4H-silicon carbide (space group No. 186), -0.8% (0001) biaxial strain | PBE | volume 10.3 Å³ per atom [measured: unstrained SiC (R3m): volume = 10.36 Å³/atom (diffraction)]
ordered MoSe0.5Te1.5 (space group No. 156), uniaxially strained by -1.6% along [0001] | rev-vdW-DF2 | mean transverse strain 0.133 %
zinc-blende gallium phosphide, applied [110]–[001] shear of +4.5% | LDA | mean electron effective mass 0.18 electron masses [measured: unstrained GaP (F-43m): electron mass = 0.254 m_e]
Sn3ZnO4 (space group No. 25), +2% (001) biaxial strain | PBE0@PBE | calculated band gap 1.95 eV
Sr3HfSn2O9 (space group No. 65), external pressure of 2 GPa | LDA | calculated band gap 3.02 eV
W3HfSe6Te2 (space group No. 25) | PBE (remark: doubtful: it includes the strain energy of another functional's geometry) | formation energy -0.48 eV per atom
PbRuO3 (space group Pm-3m) | r²SCAN | volume 12.4 Å³ per atom
zinc-blende indium phosphide | r2SCAN+D3(BJ) | bulk modulus 69 GPa [measured: bulk modulus = 72.7 GPa]
Ag3In3Sn2 (space group No. 6) | LDA | volume 22.3 Å³ per atom
Sb2SSeTe (space group No. 160) | optB88-vdW | mean electron effective mass 0.31 electron masses
γ-Zn3P2O8 (space group P21/c), +1.5% shear strain between [001] and [010] | PBEsol | calculated smallest direct gap 3.674 eV
hexagonal La2O3 (space group P-3m1), -3% biaxial strain in the (0001) plane | PBEsol | hole mass (harmonic mean over directions) 1.251 m_e | energy relative to the unstrained cell 23.37 meV/atom | mean in-plane stress, positive in tension -7.953 GPa
InGaAl2N4 (space group P3m1), +0.5% uniaxial strain along [1-100] | LDA | calculated band gap 1.40 eV
TaMoAs2Cl2 (space group No. 187) | LDA | density of states within about 0.2 eV of the Fermi level 0.614 states/eV per atom
NiCuAl2 (space group No. 123), -1% (100) biaxial strain | MACE-MPA-0 (machine-learned potential) (remark: without LO-TO splitting) | highest zone-center phonon frequency 336 cm⁻¹
SnPbGe2 (space group No. 115) | optB86b-vdW | volume 31.3 Å³ per atom
Ga6P4SbAs (space group No. 6) | HSE06@PBE | calculated band gap 1.23 eV
paraelectric lithium niobate | PBE | formation energy -2.53 eV per atom [measured: LiNbO3 (rhombohedral, R3c): formation enthalpy = -1342 kJ/mol (powder, 298 K, oxide melt solution calorimetry with thermochemical cycle)]
alpha-quartz silica (space group No. 154), +1.5% biaxial (11-20) strain at constant perpendicular cell length | Tersoff (force field) | energy relative to the unstrained cell 3.130 meV/atom | mean in-plane stress, positive in tension 2.424 GPa
Al5C3N (space group No. 194), ε = +2% along [0001], all other strain components zero | PBEsol | hole mass (harmonic mean over directions) 0.680 m_e | energy relative to the unstrained cell 4.269 meV/atom | uniaxial stress, positive in tension 6.063 GPa
Mg2STe (space group P-4m2) | PW91 | lowest optical phonon at the zone centre (negative if imaginary) 78.47 cm⁻¹
ZrSi5N8 (space group No. 6), in the GeSi5N8 lattice | HSE06@PBE | calculated band gap 4.35 eV
HfPtS4 (space group No. 10), +2% (100) biaxial strain | PBE+D3(BJ) | calculated band gap 0.51 eV
Sr2SnNbO6 (space group No. 123) | PBEsol | density of states within about 0.2 eV of the Fermi level 0.337 states/eV per atom
ZrSn3Se8 (space group No. 166) | PET-OMat-S (machine-learned potential) | bulk modulus 32 GPa
ordered Hf0.25Zr0.75O2 (space group No. 25) | GLLB-SC | calculated smallest direct gap 7.366 eV
HfTaTi2O8 (space group No. 65) | PBEsol | volume 11.3 Å³ per atom
Mg3Sc2N4 (space group No. 15) | PBE | calculated band gap 1.80 eV
ordered In0.5Ga0.5Se (space group No. 160) | r2SCAN+rVV10 | hole mass (harmonic mean over directions) 0.234 m_e
HgZn4As3 (space group No. 123) | PET-OMAD-S (machine-learned potential) | volume 19.6 Å³ per atom
D022 VNi3 (space group I4/mmm), at 16 GPa | PBE | resistivity times mean free path, ρλ (in the basal plane) 11.35 10⁻¹⁶ Ω m² | resistivity times mean free path, ρλ (along c) 11.60 10⁻¹⁶ Ω m²
ordered PbS0.5Se0.5 (space group No. 25) | PBE | volume 28.8 Å³ per atom